At the GGA-PBEsol level, MnSe2O6 (space group P21/c) (+3% uniaxial strain along [001], other dimensions held) shows a harmonic average of the effective mass of holes over crystal directions of 3.184 m0, a maximum spin magnetic moment on a single atom of 2.679 μ_B, a ΔE vs. the undeformed cell of 2.162 meV atom⁻¹ and a tension-positive uniaxial stress of 2.106 GPa.
According to GFN1-xTB (tight binding), NiSi2 (space group Fm-3m) (-1.5% biaxial strain in the (001) plane) (remark: without LO-TO splitting) has a highest optical phonon frequency at Γ of 204 cm-1.
Measurements on InP (F-43m) find a hole mass of 0.64 m_e (density-of-states). According to r²SCAN, zinc-blende indium phosphide has a harmonic average of the effective mass of holes over crystal directions of 0.167 m0.
In the lab, SrF2 (Fm-3m) shows a volume of 15.54 Å³/atom (diffraction). At the SevenNet-0 (machine-learned potential) level, fluorite-type strontium fluoride shows an average volume per atom of 16.8 Å³/atom.
At the DFT-LDA level, TiTaC2 (space group P4/mmm) shows a density of electronic states g(E) within roughly 0.2 eV on either side of the Fermi level of 0.290 states/eV per atom and a Fermi velocity averaged over the Fermi surface of 6.857 10⁵ m/s.
At the EAM (force field) level, WCu (space group Pm-3m) (remark: doubtful: the cell is unstable against strain in DFT) shows a longitudinal sound velocity vl (polycrystalline) of 5.188 km/s, a polycrystalline transverse sound velocity of 2.651 km/s and a θD from the mean sound velocity of 366.6 K.
According to GFN1-xTB (tight binding), ordered Sn0.125Si0.875C (space group P3m1) has a harmonic average of the effective mass of holes over crystal directions of 1.731 m0.
According to GGA-PBE, Fe5B2Si (space group I4/mcm) (+1.5% uniaxial strain along [001]) has an average volume per atom of 9.9 Å³/atom.